Calculated properties

Task: estimate the r2SCAN meta-GGA result for hexagonal MnCoGe (P6₃/mmc, no. 194).
Answer: highest magnetic moment on any atom 3.59 μ_B and absolute value of the spin polarization at EF 0.0 %
In experiments on it, the ordered moment is 2.4 μB (hexagonal Ni2In-type, for Mn, NMR).

Task: estimate the HSE06 hybrid DFT result for Tl₂SrO₂ (P3̄m1, no. 164).
Answer: formation energy from the elements -1.42 eV/atom

Task: estimate the DFT (PBEsol) result for BaMgTa₂O₆ (R3, no. 146).
Answer: net magnetic moment μ 0.00 μ_B/atom

Task: estimate the r2SCAN meta-GGA result for NaTi₂N₃ (Cmc2₁, no. 36).
Answer: orientation-averaged dn/dp 1.34 10⁻³ per GPa, stress-optical constant C_max 11.19 per TPa, largest longitudinal-mode acousto-optic figure of merit 3.08 10⁻¹⁵ s³/kg and largest Brillouin scattering figure of merit n⁷p²/ρv 178.4 10⁻⁹ m² s/kg

Q: What does r2SCAN+rVV10 give for BeBrCl (C2/m, no. 12)?
A: The atomic volume is 24.1 A^3/atom.

Task: estimate the a fit to the RPA's screening (on r2SCAN's bands) result for CsClF (I4/mmm).
Answer: inverse range of the dielectric screening 1.24 Å⁻¹

Task: estimate the r2SCAN+rVV10 result for SrSnP2Se6 (P21).
Answer: lowest zone-center optical phonon frequency 30 cm⁻¹, highest phonon frequency at Γ with the non-analytical term correction 481 cm⁻¹ and mean polar phonon frequency 54 cm⁻¹

Task: estimate the Boltzmann equation in r2SCAN result for SrLaGaO₄ (strontium lanthanum gallate) (I4mm, no. 107) (temperature: 300).
Answer: average κL at 300 K (BTE, r2SCAN) 4.07 W/m·K, lowest directional κL at 300 K (r2SCAN) 3.85 W/m·K, ratio of the largest to the smallest principal lattice thermal conductivity at 300 K calculated with r2SCAN 1.1, mode-averaged phonon linewidth normalized by frequency at 300 K with the r2SCAN meta-GGA 5.3 % and fraction of the phonon thermal conductivity carried by interband tunneling at 300 K (r2SCAN BTE) 11 %